First-principles data

| formula | symmetry | case | functional | result | expt. |
|---|---|---|---|---|---|
| NaH$_{2}$N | P$\bar{4}$2$_{1}$m, #113 | -1.5% equibiaxial strain in (001), other strain components zero | HSE06+D3 | theoretical E$_{g}$^dir 4.165 eV; E(ε) − E(0) 1.282 meV/atom; half-trace of the in-plane stress tensor (compression negative) -1.150 GPa | - |
| GaB$_{2}$N$_{2}$P | I$\bar{4}$m2, #119 | at a pressure of 6 GPa | DFT-HSE06 | theoretical E$_{g}$^dir 1.948 eV | - |
| Ba5Au2O8 | I4/mmm | - | HSE12s | theoretical E$_{g}$^dir 3.126 eV | - |
| ordered Ge$_{0.125}$Si$_{0.875}$ | R3m, #160 | in the unit cell of SnSi$_{7}$ | BEEF-vdW | theoretical E$_{g}$^dir 1.187 eV | - |
| Al$_{4}$BAs$_{5}$ | R3m, #160 | - | DFT-HSE06 | theoretical E$_{g}$^dir 1.039 eV; harmonic mean of the directional hole effective masses 0.232 m_0 | - |
| Rb$_{2}$AuBr | Cmcm, #63 | - | CAM-B3LYP | theoretical E$_{g}$^dir 3.800 eV | - |
| Ba$_{2}$HgO$_{2}$Cl$_{2}$ | C2/m, #12 | - | DFT-HSE06 | theoretical E$_{g}$^dir 5.539 eV | - |
| h-BN | P63/mmc | +1% uniaxial strain along [11-20], other dimensions held | DD-RSH-CAM | theoretical E$_{g}$^dir 7.016 eV | BN (hexagonal (layered), P63/mmc): smallest direct gap 6.42 eV (film, 300 K, photocurrent excitation spectroscopy) |
| CuInSiS$_{4}$ | I$\bar{4}$, #82 | (001) in-plane biaxial strain of -0.5% | r²SCAN+D4 | theoretical E$_{g}$^dir 1.973 eV | - |
| AgCd$_{2}$GaSe$_{4}$ | I$\bar{4}$2m, #121 | in the unit cell of AgCd$_{2}$InSe$_{4}$ | DFT-HSE06 | theoretical E$_{g}$^dir 1.303 eV | unstrained AgCd2GaSe4 (Pmn21): band gap 1.7 eV (293 K, optical absorption edge) |
| Cs$_{2}$SnCl$_{5}$I | I4mm, #107 | in the unit cell of Cs$_{2}$GeCl$_{5}$I | AM05 | theoretical E$_{g}$^dir 1.327 eV | - |
| PdTl2F6 | Fm-3m | -1.5% uniaxial strain along [110] | DFT-HSE06 | theoretical E$_{g}$^dir 3.041 eV | - |